DFT results

According to PBEsol, CdI2-type GeI2 (P-3m1) has a formation energy per atom of -0.33 eV/atom. In experiments on GeI2 (P-3m1), the formation enthalpy is -77.83 kJ/mol (powder, 298 K, solution calorimetry).

According to AM05, high-temperature Ru2Ge3 has a formation energy per atom of -0.39 eV/atom.

At the PBE0 level, skutterudite RhSb3 shows a formation energy per atom of -0.60 eV/atom. In experiments on RhSb3 (Im-3), the formation enthalpy is -140 kJ/mol, or -0.35 eV per atom (give or take 0.022, by direct synthesis calorimetry).

According to MS2, ZrSiS (P4/nmm) has a formation energy per atom of -1.27 eV/atom.

At the PET-OMat (a learned potential that was trained on PBE), at its own relaxed structure and not DFT's level, CaNb2O6 (Pbcn) shows a formation energy per atom of -2.77 eV/atom. As measured, it has a formation enthalpy of -2675.2 kJ/mol (298 K).

According to optB88-vdW, LaRu4P12 (Im-3) has a formation energy per atom of -0.69 eV/atom.

According to PET-OMATPES (a learned potential that was trained on r2SCAN), at its own relaxed structure and not DFT's, D022 VAl3 (I4/mmm) has a formation energy per atom of -0.35 eV/atom. In the lab, it shows a formation enthalpy of -111 kJ/mol, or -0.288 eV per atom (at 298 K, by calorimetry).

At the PBEsol level, Tl2Hg3S4 (C2/c) shows a formation energy per atom of -0.23 eV/atom.